Calculated properties

ThOs2Si2 (space group I4/mmm, #139), uniaxial strain ∥ [001]: +1.5% by DFT (r2SCAN) => average transverse strain -0.382 %
Li2NiTiS4 (space group P2/m, #10), uniaxial strain ∥ [001]: +1% by DFT (PBEsol) => magnetic moment per atom 0.0 Bohr magnetons per atom
MnFeO3 (space group R3c, #161) by WC (remark: not the ground state) => magnetic moment per atom 0.9 Bohr magnetons per atom
zinc silicon nitride (space group P3m1, #156) by PBE+D3 => theoretical band-gap energy 0.6 eV
RbLaZr2S6 (space group P4/mmm, #123) by DFT (PBEsol) (remark: doubtful: the gap is so narrow that the bands may be crossed or inverted) => theoretical minimum direct energy gap 0.475 eV
YLuO3 (space group P3m1, #156) by DFT (PBE) => static dielectric constant κ 21
ZrMoN2 (space group P-6m2, #187), uniaxial strain ∥ [1-100]: -1% by DFT (PBE) => D(E) averaged from about 0.2 eV below to about 0.2 eV above EF 0.479 states/eV per atom, average Fermi velocity 2.547 10⁵ m/s, strain energy Es 1.055 meV per atom, uniaxial stress σ (positive in tension) -3.369 GPa
HfZrSi2O8 (space group I-4m2, #119), uniaxial strain ∥ [100]: -1.2% by DFT (PBE) => strain energy Es 1.907 meV per atom, uniaxial stress σ (positive in tension) -4.312 GPa
silicon dioxide (space group P6222, #180), 5 GPa by Vashishta (force field) => atomic volume 12 Å³ per atom; vs observed: SiO2 (P6222) at ambient pressure: volume 13.23 Å³/atom (diffraction)
CdHgSTe (space group R3m, #160), +3% equibiaxial strain in (0001) by DFT (PBE) => lowest q = 0 optical phonon frequency ν_opt (minus sign if imaginary) 18.54 1/cm
Mg2Zn4SSe5 (space group P3m1, #156), +1.6% equibiaxial strain in (0001) by DFT (PBE) => a-axis lattice constant 4.137 Å, unit-cell parameter c 19.91 Å, mass per unit volume 4.147 g/cc, average distance from each atom to its closest neighbor 2.487 Å, minimum first-shell distance around Mg 2.556 Å, maximum first-shell Mg–neighbour separation r_max 2.605 Å
CrNbSe4 (space group Cmmm), on the lattice of CrNbS4 by DFT (PBEsol) => average distance from each atom to its closest neighbor 2.318 Å, average distance from the Se site to its 3 nearest neighbors 2.372 Å
beta-Ge3N4 (space group P63/m), +3.6% uniaxial strain along [1-100] by revPBE => theoretical minimum direct energy gap 2.010 eV
A15 Zr3Au (space group Pm-3n, #223) by PET-OMat-S (machine-learned potential) (remark: without LO-TO splitting) => highest Γ-point phonon frequency 231 1/cm
GeHf3O8 (space group C2, #5), [001], [010] shear strain component = +1.12% by PET-OMat-S (machine-learned potential) => strain energy Es 0.188 meV per atom, τ 0.221 GPa
GeSiC2 (space group P3m1, #156), +2.4% equibiaxial strain in (11-20) by MACE-MPA-0 (machine-learned potential) => atomic volume 12 Å³ per atom
Mn2Fe2PdNi11 (space group Amm2, #38) by SevenNet-l3i5 (machine-learned potential) => G_VRH 68.68 GPa, Young's modulus E in the Hill approximation 181.0 GPa
InGaAlAs3 (space group Imm2) by DFT (PBE) => formation energy from the elements -0.3 eV atom⁻¹
zirconium orthosilicate (space group F-43m, #216), -1% equibiaxial strain in (110) by rigid-ion Morse (force field) (remark: without LO-TO splitting) => highest Γ-point phonon frequency 1086 1/cm; vs observed: unstrained ZrSiO4 (zircon, tetragonal, I41/amd): highest zone-centre phonon 1008 cm⁻¹ (Raman spectroscopy)
KScHf2O6 (space group Amm2, #38) by MACE-MPA-0 (machine-learned potential) (remark: without LO-TO splitting) => highest Γ-point phonon frequency 782 1/cm
GaAlNSb (space group P3m1) by r²SCAN+rVV10 => atomic volume 19 Å³ per atom
NbWO5 (space group Amm2, #38), -2.4% equibiaxial strain in (001) by DFT-LDA => D(E) averaged from about 0.2 eV below to about 0.2 eV above EF 0.422 states/eV per atom
Al5PAs4 (space group R3m) by PET-MAD-S 1.6 (machine-learned potential) (remark: without LO-TO splitting) => highest Γ-point phonon frequency 442 1/cm
WGeSiO6 (space group P2, #3) by SevenNet-0 (machine-learned potential) => lowest q = 0 optical phonon frequency ν_opt (minus sign if imaginary) -88.00 1/cm